First-principles data

When cubic Ba2CrNpO6 (Fm-3m, no. 225) is calculated with r2SCAN+U, the volume is 14.3 Å³/atom. We ran r2SCAN+U on triclinic Mn3F10 (P-1, no. 2) and found that its volume is 14.8 Å³/atom. When orthorhombic CeNiGa (Pnma, no. 62) is calculated with DFT (r2SCAN), the volume is 18.3 Å³/atom. When orthorhombic La6Co2Au (Immm, no. 71) is calculated with DFT (r2SCAN), the volume is 28.0 Å³/atom. We ran DFT (r2SCAN) on monoclinic MgPdGa3 (P21/c, no. 14) and found that its volume is 17.2 Å³/atom. We ran DFT (r2SCAN) on triclinic Li6Ru2O7 (P-1, no. 2) and found that its volume is 9.3 Å³/atom. We ran r2SCAN+rVV10 on C8H8Cl2N4Zn (Ccce) and found that its volume is 11.6 Å³/atom. In the lab, it shows a volume of 11.93 Å³/atom (200 K, diffraction). When monoclinic Rb3TbHo2Se6 (C2/m, no. 12) is calculated with r2SCAN+rVV10, the volume is 29.9 Å³/atom. When CsFe2F6 (Pnma) is calculated with r2SCAN+U, the volume is 15.6 Å³/atom. Experimentally, CsFe2F6 (Pnma) has a volume of 15.69 Å³/atom (298 K, diffraction). When monoclinic Na3PaU2N6 (C2/m, no. 12) is calculated with DFT (r2SCAN), the volume is 15.2 Å³/atom. When orthorhombic BaLaCuCmO5 (Cmmm, no. 65) is calculated with r2SCAN+U, the volume is 14.8 Å³/atom. When orthorhombic Mn2O3(OH) (Pmc21, no. 26) is calculated with r2SCAN+U, the volume is 9.3 Å³/atom. When monoclinic Fr6ICl5 (C2/m, no. 12) is calculated with r2SCAN+rVV10, the volume is 46.5 Å³/atom. We ran DFT (r2SCAN) on Sr2Ca6IrPt (Fm-3m) and found that its volume is 36.7 Å³/atom. When tetragonal Ag9ZnAl2 (P4/mmm, no. 123) is calculated with DFT (r2SCAN), the volume is 16.6 Å³/atom. When monoclinic K4Cu3(HAsO4)2(AsO4)2 (P21/c, no. 14) is calculated with DFT (r2SCAN), the volume is 13.9 Å³/atom.